Calculated properties

Calculations on alpha-GeTe (space group R3m) with BLYP yield an isotropic shear modulus of 7.98 GPa, a Young's modulus of a randomly oriented polycrystal of 19.9 GPa, an orientation-averaged Poisson's ratio of 0.246, an elastic constant C11 of 53.2 GPa, an elastic constant C12 of 15.7 GPa and an elastic constant C13 of 10.1 GPa. In experiments on it, the shear modulus is 23.4 GPa (ultrasonic pulse-echo time of flight), the Young's modulus is 50.9 GPa (resonant ultrasound spectroscopy at room temperature) and the Poisson's ratio is 0.27 (resonant ultrasound spectroscopy at room temperature).
With vdW-DF-cx, we obtain for scheelite LiYF4 an isotropic shear modulus of 31.6 GPa, a Young's modulus of a randomly oriented polycrystal of 84.1 GPa and an elastic constant C12 of 53.1 GPa. As measured, it has a shear modulus of 32 GPa, a Young's modulus of 75 GPa and a C12 of 60.9 GPa (tetragonal, single crystal, 298 K).